crystal; symmetry; case; expt.; theory; atomic volume [Å^3/atom]
rhombohedral lithium tin oxide (Li8SnO6); R-3; +2% biaxial strain in the (10-10) plane; unstrained Li8SnO6 (R-3): volume = 8.77 Å³/atom (diffraction); rigid-ion Morse (force field); 9.1
monoclinic TiNiGeSi; Pm; -0.8% biaxial strain in the (001) plane; -; DFT (PBE); 14.4
orthorhombic CdSnSTe; Amm2; -; -; rev-vdW-DF2; 26.8
monoclinic ordered In0.75Sc0.25N; Pm; -; -; DFT (PBEsol); 15.2
rhombohedral yttrium aluminum oxide (YAlO3); R-3c; -; YAlO3 (P63/mmc): volume = 12.34 Å³/atom (diffraction); optB88-vdW; 10.4
monoclinic lithium cobalt fluoride (LiCoF4); P21/c; -; volume = 10.61 Å³/atom (diffraction); DFT (PBE); 11.2
alpha-quartz SiO2; -; -3% biaxial strain in the (0001) plane; unstrained SiO2 (P3121): volume = 12.58 Å³/atom (diffraction); revTPSS; 12.5
GaIn5N6; P3m1; -2.4% uniaxial strain along [0001]; -; DFT (PBEsol); 14.7